crystal, space group, system, method, volume [Å³/atom], experiment
Si3GeSn2, "Imm2, no. 44", -1.6% [001] uniaxial strain, GFN1-xTB (tight binding), 25.4, -
Eu2Rh5B4, "Fmmm, no. 69", -, PBE+U, 14.3, volume = 13.91 Å³/atom (diffraction)
matlockite-type BaFBr, P4/nmm, -, GGA-PBEsol, 24.6, volume = 25.20 Å³/atom (diffraction)
BaTaO3, "Pm-3m, no. 221", -, GGA-PBE, 14.0, -
ZrVC2, "R-3m, no. 166", -, GGA-PBEsol, 10.6, -
CsCl-type InRh, Pm-3m, -, GGA-PBEsol, 16.2, volume = 16.32 Å³/atom (diffraction)
PtAg3, "Pm-3m, no. 221", -, GGA-PBE, 17.1, -
CaF2-type NiSi2, -, -, GFN1-xTB (tight binding), 15.0, volume = 13.17 Å³/atom (diffraction)
KNbO3, "Amm2, no. 38", -, MACE-MPA-0 (machine-learned potential), 13.7, volume = 12.94 Å³/atom (diffraction)
KBr, "Pm-3m, no. 221", -, GGA-PBEsol, 30.1, KBr (Fm-3m): volume = 35.69 Å³/atom (diffraction)
LuGaAlN3, "Imm2, no. 44", -, MACE-MPA-0 (machine-learned potential), 10.6, -
B3 MgSe, -, -, TPSS, 26.8, -
Sn5SiGe6, P3m1, +2% biaxial strain in the (11-20) plane, GGA-PBEsol, 28.0, -
FeB-type TiSi, "Pnma, no. 62", +1% (100) biaxial strain, GGA-PBEsol, 14.7, -
Hf3ZrO8, Amm2, +1.6% biaxial strain in the (100) plane, GGA-PBEsol, 11.2, -
LiBiO2, "P4mm, no. 99", +4.5% (100) biaxial strain, vdW-DF2, 16.4, unstrained LiBiO2 (Ibam): volume = 14.51 Å³/atom (diffraction)